HSE06@PBE run on WLaSrRbO6 in F-43m finished: calculated minimum direct band gap = 4.278 eV
HSE06@PBE run on PbCl2 in P42/mnm finished: calculated minimum direct band gap = 3.957 eV; vs observed: PbCl2 (orthorhombic, Pnma): band gap = 4.88 eV (298 K)
HSEsol run on KLaTi2O6 in Fm-3m finished: calculated minimum direct band gap = 3.195 eV
PBE0 run on TiPbO3 in Amm2, -1% (001) biaxial strain finished: calculated minimum direct band gap = 4.475 eV
DFT-PBEsol run on GeTiO3 in P4mm finished: calculated minimum direct band gap = 2.672 eV
DFT-PBE run on Ga2In3P4As in Imm2 finished: calculated minimum direct band gap = 0.560 eV
PBE0@PBE run on InGa2AlO6 in Cm, +1% biaxial strain in the (100) plane finished: calculated minimum direct band gap = 4.494 eV
WC run on tetragonal WO3 in P4/nmm finished: calculated minimum direct band gap = 0.555 eV; vs observed: WO3 (P21/c): smallest direct gap = 3.5 eV (direct optical gap, photoelectrochemical)
DFT (LDA) run on TaGaBa2O6 in P4/mmm, +2.4% (100) biaxial strain finished: calculated minimum direct band gap = 1.752 eV
DFT-PBEsol run on ordered In0.5Ga0.5Se, ultrathin sheet, +1.5% in-plane biaxial strain finished: calculated minimum direct band gap = 1.214 eV
DFT-PBE run on BiSi2NbO8 in I-4m2, under uniaxial strain of +2.25% in the [001] direction finished: calculated minimum direct band gap = 0.955 eV
HSE06@PBE run on CdMgGa4O8 in F-43m, -2% biaxial strain in the (001) plane finished: calculated minimum direct band gap = 3.917 eV
rSCAN run on AuLiCl2 in P3m1 finished: calculated minimum direct band gap = 1.483 eV
DFT-PBEsol run on ordered In0.5Al1.5O3 in R32, +2% biaxial strain parallel to (0001), zero out-of-plane strain finished: calculated minimum direct band gap = 3.407 eV
DFT (LDA) run on monoclinic InSe in C2/m finished: calculated minimum direct band gap = 0.868 eV; vs observed: InSe (layered): smallest direct gap = 1.42 eV (optical)
HSE06@PBE run on Ga3AlN4 in Pm finished: calculated minimum direct band gap = 3.727 eV; vs observed: Ga3AlN4 (alloy, P63mc): band gap = 3.95 eV (film, 106 nm, 300 K, spectroscopic ellipsometry)
vdW-DF-cx run on SnZrPb2O6 in Pmm2 finished: calculated minimum direct band gap = 2.579 eV
DFT-PBEsol run on Ag2KPS4 in I-42m finished: calculated minimum direct band gap = 1.658 eV
hybrid DFT (HSE06) run on NaCuS in P4/nmm, +2% biaxial strain in the (001) plane finished: calculated minimum direct band gap = 1.622 eV
DFT (r2SCAN) run on Al8P3As5 in Amm2 finished: calculated minimum direct band gap = 1.765 eV
DFT-PBEsol run on TiRuO3 in R3c, at 5 GPa finished: calculated minimum direct band gap = 0.316 eV
PBEsol0 run on Al4Te2SeS in P3m1 finished: calculated minimum direct band gap = 2.726 eV
hybrid DFT (HSE06) run on NbLiO3 in P21/c, -2.25% uniaxial deformation along [100], cell otherwise fixed finished: calculated minimum direct band gap = 4.965 eV; vs observed: unstrained NbLiO3 (R3c): smallest direct gap = 4.12 eV (optical absorption)
optB88-vdW run on spinel Sn3N4 in Fd-3m finished: calculated minimum direct band gap = 0.474 eV; vs observed: band gap = 1.55 eV (γ, spinel)